crystal & symmetry & system & observed & functional & result \\
\hline
orthorhombic ordered Sn0.75Ge0.25O2 & #71 & - & - & DFT-PBEsol & average volume per atom 12 Å3/atom \\
NiWO4 & P2/c & at 8 GPa & NiWO4 (P2/c): ordered moment = 2.25 μB (for Ni, by neutron diffraction, on a single crystal) & mBJ & maximum local spin moment 1.773 μB \\
orthorhombic ordered Mg0.25Zn0.75Se0.5Te0.5 & #35 & - & - & DFT-PBEsol & E_onset (α = 10 μm⁻¹) 2.555 eV; reflectance (589 nm) 26.12 %; refractive index at a wavelength of 589 nm 3.075; refractive index at a wavelength of 193 nm 1.793; Im(ñ) at 193 nm 2.369 \\
hexagonal Nb2Sn & #194 & - & - & DFT-PBEsol & average volume per atom 19 Å3/atom \\
Pb2MgSi2O7 & P-421m & - & - & DFT (LDA) & E_f -2.6 eV/atom \\
Sn2HfS6 & - & sheet, on the lattice of Sn2PtS6 & - & DFT (r2SCAN) & ionization energy 6.9 eV \\
trigonal BaSi2 & #164 & -1.5% (11-20) biaxial strain & - & PET-OMat-S (machine-learned potential) & energy difference ΔE with respect to the unstrained lattice 3.214 meV per atom; mean in-plane stress σ_∥ (positive = tensile) -1.284 GPa \\
tetragonal Pb4CdTe5 & #139 & +2% (001) biaxial strain & - & PET-OMAD-S (machine-learned potential) & average volume per atom 33 Å3/atom \\